DFT results

Formula, Space group, System, Method, Remark, Result, expt.
L10 AgAu, -, -, PBE, -, volume 17.8 Å³ per atom, -
GaAl4P3As2, "Imm2, #44", -, PBE, without LO-TO splitting, top optical phonon 426 cm⁻¹, -
TiTa3C4, "Pmmm, #47", "hafnium substituting for tantalum (Hf_Ta) (site 2 of 2), 1 of 12 replaced", PBE, -, density of states within about 0.4 eV of the Fermi level 0.301 states/eV per atom, -
3R-TaS2, R3m, "sheet, 1 layer", WC, -, work function 6.00 eV, TaS2 (P63/mmc): work function = 5.6 eV
Hf2TiCN2, I4mm, -, PBEsol, -, density of states within about 0.4 eV of the Fermi level 0.309 states/eV per atom, -
Mg4ZnO5, "R-3m, #166", "gold substituting for magnesium (Au_Mg) (site 2 of 2), 1 of 16 replaced", PBE, -, net spin moment of the cell 1.001 μB; largest spin moment on one atom 0.456 μB, -
ZnCdHfGeO6, R3, -, PBE, -, hole mass (harmonic mean over directions) 2.175 m_e; energy of mixing from Zn2HfGeO6 and Cd2HfGeO6 in the R3 structure 21.69 meV/atom, -
CdSe, Fm-3m, "(001) surface, 8.6 Å film", PW91, doubtful: it includes the strain energy of another functional's geometry, surface energy 0.25 J/m², -
Ga3Al2P4As, "Cm, #8", "neutral gallium antisite on the phosphorus site (Ga_P) (site 3 of 4), simulation box of 30 atoms", PBEsol, "doubtful: the moment doesn't fit the electron count, so bands are partly filled on this k-mesh", net spin moment of the cell 0.745 μB; largest spin moment on one atom 0.127 μB, -
delafossite PdCoO2 (11-20), -, 4.2-Å-thick slab, r2SCAN, doubtful: it includes the strain energy of another functional's geometry, surface energy 1.94 J/m², -
Nb2CN (10-10), "R-3m, #166", 5.4-Å-thick slab, PET-OMAD-S (machine-learned potential), -, surface energy 3.00 J/m², -
B2 ZrRu (110), "Pm-3m, #221", 13.7-Å-thick slab, r2SCAN, -, density of states within about 0.2 eV of the Fermi level 0.571 states/eV per atom, -